{"formula": "GaTaO4", "sg": "Cmmm", "experiment": "GaTaO4 (P2/c): band gap 4.61 eV (powder, diffuse reflectance)", "xc": "HSE06", "computed band gap [eV]": 3.63}
{"formula": "KBaFeWO5F", "sg": "C2", "xc": "r²SCAN+U", "density [g/cm³]": 6.31, "energy above competing phases [meV/atom]": 27}
{"formula": "B4CN2", "sg": "P42/mmc", "xc": "PBEsol", "volume [Å³/atom]": 6.7}
{"formula": "ZnB2O4", "sg": "I-4", "xc": "r2SCAN", "mean linear thermal expansion at 300 K in the full quasi-harmonic approximation by r2SCAN [10⁻⁶/K]": 4.0, "share of the positive part of the expansion at 300 K that modes with a negative Grüneisen parameter cancel, by r2SCAN [%]": 2}
{"formula": "CaCrP2O7", "sg": "P-1", "xc": "r²SCAN+U", "shear modulus [GPa]": 36, "Young's modulus [GPa]": 93}
{"formula": "Sc4AsSe3", "sg": "P6_3/mmc", "xc": "r2SCAN", "density [g/cm³]": 4.93, "energy above competing phases [meV/atom]": 9, "cohesive energy [eV/atom]": 5.11, "states at Fermi level [per eV per atom]": 0.43}
{"formula": "NF3·HF", "sg": "Cm", "case": "no spin", "xc": "r²SCAN+rVV10", "volume [Å³/atom]": 11.9}
{"formula": "ZnTa2O6", "sg": "R3", "experiment": "ZnTa2O6 (Pbcn): band gap 4.36 eV", "xc": "HSEsol", "computed least direct gap [eV]": 5.00, "computed band gap with spin-orbit coupling [eV]": 4.80, "density [g/cm³]": 8.13, "energy above competing phases [meV/atom]": 44}
{"formula": "Bi2Pd3Se6", "sg": "I-43m", "xc": "HSE06", "computed least direct gap [eV]": 1.65, "density [g/cm³]": 4.66}
{"formula": "ZrTaN3", "sg": "R-3", "xc": "r2SCAN", "volume [Å³/atom]": 12.2}
{"formula": "Ag4WO5", "sg": "I-4", "case": "temperature: 600, bands: hse06, carriers: holes, doping: 19", "xc": "strained cells' stresses (r²SCAN+U)", "longitudinal modulus, as AMSET was given it [GPa]": 44}
{"formula": "BaZn2N2 (001) surface", "sg": "I4_1/amd", "xc": "r2SCAN", "surface energy [J/m2]": 0.79}
{"formula": "Ba3PdO4", "sg": "Immm", "xc": "r²SCAN+rVV10", "shear modulus [GPa]": 36, "Young's modulus [GPa]": 96}
{"formula": "Y2AuH4", "sg": "I4/mmm", "xc": "r2SCAN", "volume [Å³/atom]": 12.0}
{"formula": "NaAlSi6O(CN2)4N6", "sg": "P2_1", "xc": "PBE0", "electronic permittivity": 2.98, "lowest optical vibration at Γ [cm⁻¹]": 18, "highest vibration at Γ, with the longitudinal shift [cm⁻¹]": 2417}
{"formula": "NaBi3S5", "sg": "P-1", "xc": "r2SCAN", "electronic permittivity by r2SCAN": 9.88}